{"formula": "BaZnOS", "sg": "Cmcm", "case": "uniaxial [100] strain of -1%", "xc": "r2SCAN", "a-axis length [Å]": 3.914, "cell parameter along the b axis [Å]": 12.97, "c [Å]": 6.127, "mass per unit volume [g cm⁻³]": 5.353, "mean nearest-neighbour distance [Å]": 2.282, "minimum first-shell distance around S [Å]": 2.316, "measured": "BaZnOS (Cmcm): a = 3.962, b = 12.854, c = 6.117 Å (240 K, diffraction, on the paper's own axes)"}
{"formula": "tetragonal scheelite BiVO4", "case": "uniaxial [110] strain of +1.5%", "xc": "PBEsol", "calculated E_gap [eV]": 2.0}
{"formula": "InGa5As5Sb", "sg": "P3m1", "case": "(0001) plane strained biaxially by +2.4%, remaining dimensions unchanged", "xc": "GFN1-xTB (tight binding)", "E_strained − E_unstrained [meV per atom]": 11.58, "average of the two in-plane principal stresses (tension taken as positive) [GPa]": 2.909}
{"formula": "Fe3Co3Pd2Ni4 intermetallic", "sg": "Cm", "xc": "EAM (force field)", "bulk modulus B_0 [GPa]": 153}
{"formula": "3C-SiC", "case": "+1% (001) biaxial strain", "xc": "PET-MAD-S 1.6 (machine-learned potential)", "E_strained − E_unstrained [meV per atom]": 2.494, "average of the two in-plane principal stresses (tension taken as positive) [GPa]": 3.814}
{"formula": "GeSnO4", "sg": "Cmmm", "case": "uniaxial [010] strain of +3%", "xc": "GW (G0W0 from PBE)", "calculated E_g^dir [eV]": 2.426}
{"formula": "magnesium zinc oxide (MgZnO2)", "sg": "P3m1", "xc": "LDA", "remark": "without LO-TO splitting", "ω_max(Γ) [1/cm]": 572}
{"formula": "Pd3Ni3GeSi2", "sg": "P-6", "xc": "PBE", "a-axis length [Å]": 6.232, "c [Å]": 3.509, "mass per unit volume [g cm⁻³]": 8.780, "mean nearest-neighbour distance [Å]": 2.398}
{"formula": "SnSeS", "sg": "P1", "case": "+0.5% (001) biaxial strain", "xc": "HSEsol", "calculated E_g^dir [eV]": 1.628}
{"formula": "Pr2CN2O2", "sg": "P-3m1", "case": "-0.75% uniaxial strain along [11-20]", "xc": "SevenNet-0 (machine-learned potential)", "mean atomic volume [Å^3/atom]": 16}
{"formula": "AgMnF5", "sg": "Immm", "xc": "PBE+U", "E_f [eV/atom]": -2.2}
{"formula": "In2Sb2SeSTe4", "sg": "Imm2", "xc": "PBEsol", "mean atomic volume [Å^3/atom]": 28}
{"formula": "lutetium yttrium oxide (LuYO3)", "sg": "P3m1", "xc": "PBEsol", "mean atomic volume [Å^3/atom]": 13}
{"formula": "Co3Ni2Si10", "sg": "Immm", "case": "+1.5% biaxial strain in the (001) plane", "xc": "PBEsol", "mean atomic volume [Å^3/atom]": 13}
{"formula": "ScMn4Al8 intermetallic", "sg": "I4/mmm", "case": "uniaxial [100] strain of +0.5%", "xc": "MACE-MPA-0 (machine-learned potential)", "mean atomic volume [Å^3/atom]": 15, "measured": "unstrained ScMn4Al8 (I4/mmm): volume 14.99 Å³/atom (diffraction)"}
{"formula": "Mo2Ni intermetallic", "sg": "Fm-3m", "case": "pressure: 3 GPa", "xc": "LDA", "a-axis length [Å]": 5.626, "mass per unit volume [g cm⁻³]": 9.348, "mean nearest-neighbour distance [Å]": 2.436}